Computed values

When a Sn atom occupying a Zn lattice site (SnZn) in Ca1 In5 Zn1 (space group P4/mmm, No. 123) (1 in 4) is calculated with vdW-DF3-opt2, the density of states within about 0.4 eV of the Fermi level is 0.396 states/eV per atom.

When a Cl atom occupying an O lattice site (ClO) in O1 P1 Sc1 Sr1 (space group Pmc21, No. 26) (1 in 8) is calculated with HSE06, the substitution energy is 3.82 eV.

We ran r2SCAN+SOC on a Cu atom occupying a Rh lattice site (CuRh) (site 2 of 3) in La2 Rh4 Sc1 Si3 (space group C222, No. 21) (1 in 12) and found that its density of states within about 0.4 eV of the Fermi level is 0.594 states/eV per atom.

When a neutral S vacancy (site 2 of 8) in Hf2ZrTiS8 (space group P3m1) (36-atom cell) is calculated with r2SCAN+D3(BJ), the mean outward shift of the defect site's first shell of neighbours is 0.302 Å and the largest shift of a host atom is 0.322 Å.

We ran r2SCAN+rVV10 on a Ge3 Ni1 Pt2 Ti3(11-20) slab (space group P3m1, No. 156) (8.2 Å film) and found that its surface energy is 2.39 J/m².

When Te1 Zn1 (F-43m) is measured, the ionisation energy is 5.79 eV. When a freestanding sheet of Te1 Zn1 (space group R-3m, No. 166) (1 layer) is calculated with HISS, the ionization potential is 5.84 eV.

We ran MS-B86bl on a Pd atom occupying a Ni lattice site (PdNi) (site 9 of 9) in Co3 Fe2 Mn2 Ni9 (space group Pmm2, No. 25) (11.1% Pd) and found that its density of states within about 0.4 eV of the Fermi level is 0.581 states/eV per atom, its spin polarisation near the Fermi level is -25.39 %, its net spin moment of the cell is 23.65 μB and its largest spin moment on one atom is 3.485 μB.

We ran PET-OMat-S (machine-learned potential) on a neutral Ga vacancy (site 1 of 3) in Ga5Al2PAs6 (space group I-4m2) (28-atom cell, from the pure elements) and found that its defect formation energy is 3.19 eV.

We ran PBEsol on the (010) surface of Pd4Au3 (space group Immm) (7.9 Å film) and found that its density of states within about 0.2 eV of the Fermi level is 1.261 states/eV per atom.

When a Cu2 Ge1 Se3(110) slab (space group Cmc21, No. 36) (11.7 Å film) is calculated with HSE06, the mean distance to the nearest neighbour is 2.352 Å, the distance between the film's outermost nuclei is 10.29 Å and the shortest distance between two atoms is 2.275 Å.

When the (010) surface of Sc5Se4S (space group Immm) (5.3 Å film) is calculated with HSE06, the computed band gap is 0.00 eV.

When an Ag atom occupying a Ni lattice site (AgNi) (next to 4 Co and 8 Ni) in Co1 Cu1 Ni6 (space group P4/mmm, No. 123) (1 in 24) is calculated with r²SCAN, the lattice constant a is 3.524 Å, the lattice constant c is 6.998 Å, the mean distance from the doped site to its 12 nearest neighbours is 2.544 Å and the change in volume per atom is 2.111 %.

We ran r2SCAN+SOC on a neutral Al vacancy (site 3 of 3) in IrRh4Al5 (space group P4/mmm) (40-atom cell, from the pure elements) (remark: doubtful: it includes the strain energy of another functional's geometry) and found that its defect formation energy is 2.38 eV.

When Pt3 Te2 (space group R32, No. 155) is calculated with r²SCAN, the volume is 21.3 Å³ per atom.

We ran r²SCAN on a Mg1 Te2(010) slab (space group Pnnm, No. 58) (17.6 Å film) and found that its electron affinity is 4.01 eV.

When Cd1 O6 Rb2 Se2 (R-3m) is measured, the band gap is 4.75 eV (powder, UV-vis diffuse reflectance). We ran B3LYP on Cd1 O6 Rb2 Se2 (space group R-3m, No. 166) and found that its computed widest gap near the Fermi level is 5.609 eV and its computed gap between filled and empty levels is 5.609 eV.